Calculated properties

crystal	space group	system	lab value	functional	remark	cell volume per atom [Å³ per atom]
Zr3O	No. 167	+2.25% axial strain in the [11-20] direction	unstrained Zr3O (R-3c): volume 17.83 Å³/atom (diffraction)	r²SCAN+SOC	-	18
Pt5Ni	No. 65	-	-	PBEsol	-	14
Cr6NiPt	Pm-3	-	-	HSE06	-	12
Ti2Nb4Mo8AlAg	No. 12	-1.6% axial strain in the [100] direction	-	r2SCAN	-	16
Lu2RhCuGe4	Amm2	-2% uniaxial strain along [010]	-	r2SCAN	-	18
Ba2SrZr3O9	No. 25	-	-	rigid-ion Morse (force field)	doubtful	15
TaTiRu2	No. 51	-	-	r2SCAN	-	15
tetragonal LaVO4	No. 141	(001) biaxial strain, ε = +2.25%	unstrained LaVO4 (P21/c): volume 13.91 Å³/atom (diffraction)	r2SCAN	-	16
SrBi2O6	P-31m	at 7.5 GPa	SrBi2O6 (P-31m) at ambient pressure: volume 15.77 Å³/atom (diffraction)	r2SCAN	-	15
L12 PdCu3	No. 221	+0.75% axial strain in the [110] direction	unstrained PdCu3 (Pm-3m): volume 12.56 Å³/atom (diffraction)	EAM (force field)	-	13
Mn2SbBi	No. 166	-	-	r2SCAN	-	24
PtCu3	Pm-3m	+1% biaxial strain in the (110) plane	-	PET-MAD-S 1.6 (machine-learned potential)	-	13
NiPdPb2O8	No. 44	-	-	PBEsol	-	12
Ag2GeS3	No. 36	-2.4% axial strain in the [010] direction	unstrained Ag2GeS3 (Cmc21): volume 22.06 Å³/atom (diffraction)	PET-MAD-S 1.6 (machine-learned potential)	-	22
Au2In4Sb	No. 107	-	-	PBEsol	-	23
NiInSn	F-43m	-	-	HSE06	-	19
Zr2Hf2S7Se	No. 8	4 GPa	-	PBEsol	-	21
ZnAuAg3	No. 8	-	-	PBEsol	-	16
LaAu2ZnSb	No. 129	-	-	PBEsol	-	22
SnPb2S3	No. 164	-	-	MACE-MPA-0 (machine-learned potential)	-	26
C9H9NO2	P-1	-1.2% biaxial strain in the (001) plane	unstrained C9H9NO2 (P-1): volume 9.22 Å³/atom (150 K, diffraction)	HSE06+D3	-	9
UGeSe	No. 139	-	volume 21.87 Å³/atom (diffraction)	PBEsol	-	20
Sc4Co2PdZn	R-3m	spins ferromagnetic	-	PBEsol	-	16
C7H8S	No. 4	4 GPa	-	r²SCAN+rVV10	-	8
C3H5Br5NNb	Pna21	-	-	PET-MAD-S 1.6+D3(BJ) (machine-learned potential)	-	20
LaCdIn2Al4	No. 123	-	-	PBEsol	-	23
CaEuFe4Si4	No. 65	-	-	PBEsol	-	15
Fr2NaLiSe2	No. 115	+1.5% axial strain in the [100] direction	-	PET-MAD-S 1.6 (machine-learned potential)	-	33
Sr2Zn3Ga4Si	P-4m2	-1.6% biaxial strain in the (001) plane	-	r2SCAN	-	20
ordered Si1.5Sn0.5C	No. 156	(0001) biaxial strain, ε = +0.75%	-	r2SCAN	-	15
Rh4Ni3PtGe4	No. 215	12 GPa	-	PBEsol	-	14
NaHSe	No. 11	-	-	HSE06	-	20